{"formula": "Ge6Nb2Ta", "sg": "C222, #21", "xc": "PBE", "DOS within ~0.4 eV of EF [states/eV per atom]": 0.358, "G_VRH [GPa]": 107.0, "Young's modulus E in the Hill approximation [GPa]": 257.9, "largest normal-mode wavenumber at the simulation cell's Brillouin-zone center [cm⁻¹]": 254.3, "energy relative to the composition-weighted average of TaGe2 and NbGe2 in their P6222 forms [meV atom⁻¹]": -1.129}
{"formula": "AlAs3Ga2", "sg": "P3m1, #156", "xc": "HSE06@PBE", "calculated max. energy gap near EF [eV]": 1.268, "calculated E_gap (HOMO-LUMO) [eV]": 1.268}
{"formula": "AlIn3O10P2", "sg": "P1, #1", "xc": "r2SCAN", "mean bond length at the Al site for 5-fold coordination [Å]": 2.046}
{"formula": "rhombohedral aluminum carbide", "case": "(11-20) surface, 6.7 Å thick layer", "xc": "HSE06+D3(BJ)", "calculated VBM–CBM gap [eV]": 2.2, "expt.": "bulk Al4C3 (R-3m): band gap 2.3 eV (single crystal, optical absorption)"}
{"formula": "Hf3TiSi2Ge2", "sg": "Fmmm", "xc": "PET-OMat-S (machine-learned potential)", "largest normal-mode wavenumber at the simulation cell's Brillouin-zone center [cm⁻¹]": 343.1, "energy relative to the composition-weighted average of Ti2SiGe and Hf2SiGe in their Pmmm forms [meV atom⁻¹]": 15.96}
{"formula": "LiC", "sg": "Immm", "case": "(010) surface, 21.7 Å film", "xc": "PBEsol", "conduction band minimum below the vacuum level [eV]": 3.7}
{"formula": "zinc metastannate (ZnSnO3)", "sg": "R3c, #161", "case": "Ga at the Zn position (GaZn), site fraction 1/8", "xc": "PBE", "calculated max. energy gap near EF [eV]": 0.850, "calculated E_gap (HOMO-LUMO) [eV]": 0.000, "expt.": "undoped ZnSnO3 (R3c): band gap 3.4 eV"}
{"formula": "CoCuNi", "sg": "P3m1, #156", "case": "(11-20) surface, 4.9 Å thick layer", "xc": "PBEsol", "mean NN distance [Å]": 2.366, "slab thickness between the outermost nuclei [Å]": 3.665, "minimum interatomic distance [Å]": 2.335}
{"formula": "AlF3", "sg": "Pm-3m", "case": "neutral F interstitial, 32-atom cell", "xc": "PBE", "total spin moment ms of the cell [Bohr magnetons]": 1, "largest atomic spin magnetic moment [Bohr magnetons]": 0.800}
{"formula": "SnGeSi6O16", "sg": "Fmmm", "xc": "PBE", "density [g/cm3]": 4.848, "mean NN distance [Å]": 1.803, "a-axis length [Å]": 5.581, "lattice constant b [Å]": 12.23, "unit cell dimension c [Å]": 12.36, "mean bond length at the Ge site for 6-fold coordination [Å]": 1.869}
{"formula": "chromium monoboride (CrB)", "case": "(001) thin film, with a thickness of about 7 Å", "xc": "LDA", "remark": "doubtful", "DOS within ~0.2 eV of EF [states/eV per atom]": 1.042}
{"formula": "C2SiZr", "sg": "P3m1, #156", "case": "vanadium at the Zr position (site 3 of 3), V doping level: 11.1%", "xc": "r2SCAN", "remark": "doubtful", "total spin moment ms of the cell [Bohr magnetons]": 0.342, "largest atomic spin magnetic moment [Bohr magnetons]": 0.145}
{"formula": "CoMg2O4Zn", "sg": "Pmm2, #25", "case": "Sb at the Co position (SbCo), site fraction 1/4", "xc": "PBEsol", "a-axis length [Å]": 3.005, "lattice constant b [Å]": 3.028, "unit cell dimension c [Å]": 8.617, "average distance from the dopant site to its 6 nearest neighbors [Å]": 2.254, "volume change per atom [%]": 4.748}
{"formula": "BrNa4P", "sg": "R-3m, #166", "case": "S at the Br position (SBr), site fraction 1/4", "xc": "rev-vdW-DF2", "remark": "doubtful: it includes the strain energy of another functional's geometry", "energy of substitution [eV]": 0.4}
{"formula": "MoS5Se3W3", "sg": "P3m1, #156", "case": "neutral Cu interstitial defect (Cu_i), 36-atom simulation cell", "xc": "PBE+D3(BJ)", "maximum host-atom displacement Δr_max [Å]": 0.236}
{"formula": "In3Sb2As", "sg": "P21", "case": "neutral Sb-on-As antisite, 24-atom cell, from the pure elements", "xc": "PBE", "formation energy [eV]": 0.3}
{"formula": "C3GeSi2Sn2", "sg": "R3m, #160", "xc": "PET-OMAD-S (machine-learned potential)", "ΔHf [eV atom⁻¹]": 0.4}
{"formula": "MgCdZn4O6", "sg": "P3m1", "xc": "SevenNet-0 (machine-learned potential)", "bulk modulus B0 [GPa]": 118}
{"formula": "AlAs2Ga4P3", "sg": "Cm, #8", "case": "neutral P vacancy (VP) (next to 2 Al and 2 Ga), 30-atom simulation cell, with respect to the elemental phases", "xc": "SevenNet-l3i5 (machine-learned potential)", "formation energy [eV]": 3.3}
{"formula": "KNa2AuO2", "sg": "Pnnm", "case": "(001) surface, 5.9 Å film", "xc": "HSE06@PBE", "calculated Eg^dir [eV]": 2.315}
{"formula": "K2NiF4", "sg": "I4/mmm", "case": "neutral K vacancy, 28-atom cell, from the pure elements", "xc": "PBE", "remark": "doubtful", "formation energy [eV]": 4.1}
{"formula": "Pt2Mo-type Ni2V", "sg": "Immm, #71", "case": "(0 1 0) surface, 8.8 Å thick layer", "xc": "LDA", "DOS within ~0.2 eV of EF [states/eV per atom]": 1.243}
{"formula": "HfNbO8TiZr", "sg": "Pmmm, #47", "xc": "MACE-MPA-0 (machine-learned potential)", "remark": "doubtful: the cell and its end members may not have kept one structure", "energy relative to the composition-weighted average of TiHf2NbO8 and TiZr2NbO8 in their Pmmm forms [meV atom⁻¹]": 2.265}
{"formula": "Bi2Te4Zn", "sg": "R-3m, #166", "xc": "PBE", "remark": "doubtful: it includes the strain energy of another functional's geometry", "ΔHf [eV atom⁻¹]": -0.2}
{"formula": "bcc Fe", "sg": "Im-3m", "case": "(111) surface, 5.7 Å film", "xc": "PBEsol", "remark": "doubtful: it includes the strain energy of another functional's geometry", "surface energy per unit area [J m-2]": 3.4, "expt.": "Fe (α (bcc), Im-3m): mean surface energy 2.2 J/m²"}
{"formula": "MoSi6W2", "sg": "C222, #21", "xc": "PBE", "remark": "without LO-TO splitting", "maximum zone-center phonon frequency (no LO-TO splitting) [cm⁻¹]": 411}
{"formula": "rock-salt TiN", "sg": "Fm-3m", "case": "Nb substituting for Ti, 12.5% Nb", "xc": "PBEsol", "DOS within ~0.4 eV of EF [states/eV per atom]": 0.394}
{"formula": "AlGa4P5", "sg": "R3m, #160", "xc": "AM05", "electron band mass [m₀]": 0.35}
{"formula": "monoclinic germanium arsenide", "case": "2D form, 2L", "xc": "r²SCAN+D3(BJ)", "remark": "doubtful", "electron band mass [m₀]": 0.18}
{"formula": "Be5O4S", "sg": "R3m, #160", "case": "neutral Be vacancy (VBe) (site 1 of 5), 40-atom simulation cell, with respect to the elemental phases", "xc": "MACE-MPA-0 (machine-learned potential)", "formation energy [eV]": 4.4}
{"formula": "TiNiGe2", "sg": "Pmn21", "xc": "PBEsol", "a-axis length [Å]": 3.868, "lattice constant b [Å]": 5.770, "unit cell dimension c [Å]": 5.130, "density [g/cm3]": 7.306, "mean NN distance [Å]": 2.440, "minimum interatomic distance [Å]": 2.401}
{"formula": "C2Hf3N", "sg": "Immm, #71", "case": "(0 0 1) surface, 14.6 Å thick layer", "xc": "PBEsol", "surface energy per unit area [J m-2]": 4.3}